Simulation summary

Task: estimate the r²SCAN result for SrCa2Zn3 [P4/mmm].
Answer: calculated band gap 0.00 eV

Task: estimate the GGA-PBEsol result for Ba3Pd3Zn3AlSi2 [Cm].
Answer: calculated band gap 0.00 eV

Q: What does BLYP give for YVN2 [R-3m] (on the lattice of YTaN2)?
A: The calculated band gap is 0.00 eV.

Q: What does GGA-PBEsol give for TiAg [P-6m2] (superlattice with a 1 + 1 repeat)?
A: The calculated band gap is 0.00 eV.

Task: estimate the r²SCAN0 result for Ca2AgCuAs2 [P-6m2].
Answer: calculated band gap 1.44 eV

Task: estimate the r²SCAN+rVV10 result for Zr3SeTe5 [P3m1] (+1.6% biaxial (0001) strain at constant perpendicular cell length).
Answer: calculated band gap 0.00 eV

Q: What does evGW0@PBEsol give for In2O3 (indium sesquioxide) [R-3] ([11-20]–[1-100] shear strain: +0.75%)?
A: The calculated band gap is 2.47 eV.
Measurements on unstrained In2O3 (cubic bixbyite, Ia-3) find a band gap of 2.9 eV.

Q: What does HISS give for NiSn2 [Fm-3m]?
A: The calculated band gap is 0.00 eV.

Task: estimate the HSE result for MgSb4O8 [P-1].
Answer: calculated band gap 2.81 eV

Task: estimate the GGA-PBEsol result for PdZn5 [P2/m].
Answer: calculated band gap 0.00 eV

Task: estimate the SCAN0 result for hydrogen bromide phase III (pressure: 0.5 GPa).
Answer: calculated band gap 6.99 eV

Task: estimate the HSE result for Ba4Pd4Te3Se [Imm2].
Answer: calculated band gap 0.60 eV

Task: estimate the HSE result for HfZrGe2O8 [I-4m2] (-1.5% (100) biaxial strain).
Answer: calculated band gap 6.52 eV

Q: What does HSE give for Zr3Au2Cd [P4/mmm] (lattice parameters set to Zr3Au2In values)?
A: The calculated band gap is 0.00 eV.

Q: What does B3LYP give for CsRbHgTe [F-43m]?
A: The calculated band gap is 2.83 eV.

Q: What does HSE give for Ag2Cu2TiS4 [I-42m]?
A: The calculated band gap is 2.55 eV.

Q: What does AM05 give for AlGa2P2Sb [Cm] (-2% biaxial strain in the (100) plane)?
A: The calculated band gap is 0.51 eV.

Task: estimate the HSE result for SnCdSeTe [Pmc21].
Answer: calculated band gap 0.00 eV

Q: What does QSGW give for herzenbergite (tin(II) sulfide) (-1.5% (001) biaxial strain)?
A: The calculated band gap is 1.36 eV.
When unstrained SnS (orthorhombic, Pnma) is measured, the band gap is 1.11 eV (single crystal, 77 K, indirect, optical absorption).

Q: What does LDA give for VCo2Zn [P4/mmm] (+4.5% shear strain between [110] and [001])?
A: The calculated band gap is 0.00 eV.

Task: estimate the HSE result for SrTa2S5O [Cm] (under uniaxial strain of +1% in the [001] direction).
Answer: calculated band gap 2.10 eV

Task: estimate the HSE result for Ba2Zn2SiPb [P-6m2] ([1-100]–[11-20] shear strain: +1.5%).
Answer: calculated band gap 0.00 eV

Q: What does MGGAC give for half-Heusler ScAuSn [F-43m] (pressure: 8 GPa) (remark: doubtful: the gap is so narrow that the bands may be crossed or inverted)?
A: The calculated band gap is 0.09 eV.

Task: estimate the BEEF-vdW result for Hf2GeN4 [I-42d] (under uniaxial strain of +2.4% in the [001] direction).
Answer: calculated band gap 1.91 eV

Q: What does HISS give for body-centered cubic metallic lithium (under uniaxial strain of +1.2% in the [001] direction)?
A: The calculated band gap is 0.00 eV.
Experimentally, unstrained Li (bcc, Im-3m) has a band gap of 0 eV (a metal, no gap).

Task: estimate the vdW-DF result for InGaN2 [I-42d].
Answer: calculated band gap 0.69 eV
As measured, In0.5Ga0.5N (alloy, wurtzite, P63mc) has a band gap of 1.75 eV (film, 295 K, optical absorption).

Task: estimate the HSE06+D3(BJ) result for VN2S6 [R3] (+1.5% (0001) biaxial strain).
Answer: calculated band gap 0.00 eV

Task: estimate the OFR2 result for Al3BAs3Sb [P3m1] (lattice parameters set to Al3BP3Sb values).
Answer: calculated band gap 0.00 eV

Q: What does GW (G0W0 from r²SCAN) give for TiSn3S6Se2 [R-3m]?
A: The calculated band gap is 1.14 eV.

Q: What does HSE give for LaNiO3 [Imma] ([010]–[001] shear strain: +1.5%)?
A: The calculated band gap is 0.00 eV.
Measurements on unstrained LaNiO3 (R-3c) find a band gap of 0 eV (a metal, no gap).

Q: What does HSE give for Ca2IrO3 [Immm]?
A: The calculated band gap is 0.00 eV.

Q: What does HSE03 give for Zr2AlB6 [R-3m]?
A: The calculated band gap is 0.00 eV.